the strontium copper oxide SrCu$_{7}$O$_{12}$ [Im$\bar{3}$] was studied in DFT (r2SCAN), where its lattice constant a equals 7.257 Å.

Within hybrid DFT (HSE06), a Te-for-S substitution (Te$_\text{S}$) (6-fold site) in barium magnesium sulfide BaMg$_{2}$S$_{3}$ [Immm] (sublattice concentration 1/27) is found to have a lattice constant a of 4.106 Å, a lattice constant b of 5.226 Å, a lattice constant c of 13.07 Å, a mean distance from the doped site to its 2 nearest neighbours of 2.710 Å and a change in volume per atom of 1.504 %.

A Cu-for-Mg substitution (Cu$_\text{Mg}$) in trirutile MgTa$_{2}$O$_{6}$ (sublattice concentration 1/4) was studied in DFT (PBEsol), where its calculated widest gap near the Fermi level equals 1.687 eV and its calculated gap between filled and empty levels equals 0.208 eV. When MgTa2O6 (P42/mnm) is measured, the optical gap is 4.28 eV (at an unstated temperature, from the absorption edge in transmission, on a single crystal).

Within DFT (PBEsol), the PtSbTe(001) surface [P2$_{1}$3] (t$_{film}$ = 9.8 Å) is found to have a density of states within about 0.2 eV of the Fermi level of 0.380 states/eV per atom.

Within hybrid DFT (HSE06), the (110) facet of Ta-Rh-Cu-Ga compound TaRhCuGa [F$\bar{4}$3m] (t$_{film}$ = 6.5 Å) is found to have a work function of 4.6 eV.

Within DFT (r2SCAN), the (100) facet of Sr-Ag-Ga compound SrAg$_{3}$Ga [I4mm] (t$_{film}$ = 7.0 Å) is found to have a mean distance to the nearest neighbour of 2.704 Å, a distance between the film's outermost nuclei of 4.945 Å and a shortest distance between two atoms of 2.521 Å.

the ordered Ga$_{0.8}$Al$_{0.2}$As(100) surface [Imm2] (t$_{film}$ = 8.1 Å) was studied in DFT (r2SCAN), where its surface energy equals 0.8 J/m2.

The (010) facet of Co-Ga-Al compound Co$_{6}$Ga$_{5}$Al [Cmmm] (t$_{film}$ = 18.1 Å) was studied in hybrid DFT (HSE06), where its density of states within about 0.2 eV of the Fermi level equals 0.243 states/eV per atom.

Within MGGAC, the lanthanum ruthenium palladium silicide LaRuPdSi$_{2}$ [I$\bar{4}$m2] is found to have a calculated band gap of 0.0 eV.

the nickel zirconium tin oxide Ni$_{2}$ZrSnO$_{6}$ [R3] was studied in hybrid DFT (HSE06) (remark: not the ground state), where its calculated widest gap near the Fermi level equals 4.398 eV, its calculated gap between filled and empty levels equals 4.398 eV and its largest spin moment on one atom equals 1.722 μB.

A neutral O vacancy (site 2 of 8) in Mg3Ga2SnO8 [Cm] (28-atom cell, from the pure elements) was studied in mBEEF (remark: doubtful: it includes the strain energy of another functional's geometry), where its defect formation energy equals 5.0 eV.

Within r2SCAN+D3(BJ)-ATM, a Cd-for-Hg substitution (Cd$_\text{Hg}$) in copper mercury fluoride CuHgF$_{5}$ [C2/m] (sublattice concentration 1/4) is found to have a net spin moment of the cell of 0.000 μB and a largest spin moment on one atom of 1.161 μB.

Within DFT (PBEsol), a La-for-Ba substitution (La$_\text{Ba}$) in Ba-Au-In compound BaAu$_{2}$In [R$\bar{3}$m] (sublattice concentration 1/8) is found to have a density of states within about 0.4 eV of the Fermi level of 0.572 states/eV per atom.

The (110) facet of Br4Cl2RuTl2 [C2/m] (17.0 Å thick film) was studied in hybrid DFT (HSE06), where its net moment equals 0.2 μB/atom.

Within DFT (r2SCAN), the neutral B vacancy (V$_\text{B}$) in NaSrBO$_{3}$ [P2$_{1}$/c] (48-atom supercell) is found to have a net spin moment of the cell of 3 μB and a largest spin moment on one atom of 0.964 μB.

Within BLYP, the neutral Ir vacancy (V$_\text{Ir}$) (next to 6 La and 3 Sb) in lanthanum iridium antimonide LaIrSb [P31m] (27-site supercell, all Δμ = 0 relative to the elemental phases) (remark: doubtful: it includes the strain energy of another functional's geometry) is found to have a defect formation energy of 0.6 eV.

Within DFT (PBEsol), GeCr$_{2}$VSe$_{6}$ [R3] is found to have a density of states within about 0.4 eV of the Fermi level of 0.461 states/eV per atom, a spin polarisation near the Fermi level of 68.51 % and a largest spin moment on one atom of 2.802 μB.

Within optB86b-vdW, the nickel gold carbide Ni$_{3}$AuC [Pm$\bar{3}$m] is found to have a density of states within about 0.4 eV of the Fermi level of 0.883 states/eV per atom, a spin polarisation near the Fermi level of -2.83 % and a largest spin moment on one atom of 0.060 μB.

Within hybrid DFT (HSE06), Ca2Pt2Cd [Immm] is found to have a density of states within about 0.2 eV of the Fermi level of 0.327 states/eV per atom.

the tantalum iridium nickel silicide Ta$_{2}$IrNiSi$_{4}$ [Pm] was studied in DFT (r2SCAN), where its volume equals 14 Å³/atom.

The (110) facet of Ti-Mo-Cu compound Ti$_{2}$MoCu [Fm$\bar{3}$m] (t$_{film}$ = 6.5 Å) was studied in DFT (r2SCAN), where its surface energy equals 2.2 J/m2.

A neutral Mg-on-Y antisite in MgY2SiO6 [R-3] (40-atom cell) was studied in DFT (r2SCAN), where its mean outward shift of the defect site's first shell of neighbours equals -0.166 Å and its largest shift of a host atom equals 0.176 Å.

Within r2SCAN+SOC, the neutral Ag vacancy (V$_\text{Ag}$) (4-fold site) in cesium silver chloride CsAgCl$_{3}$ [I4/mmm] (40-atom supercell) is found to have a density of states within about 0.4 eV of the Fermi level of 0.272 states/eV per atom.

The (11$\bar{2}$0) facet of Co-Ni compound Co$_{3}$Ni$_{2}$ [R$\bar{3}$m] (t$_{film}$ = 3.7 Å) was studied in DFT (PBEsol), where its surface energy equals 2.8 J/m2.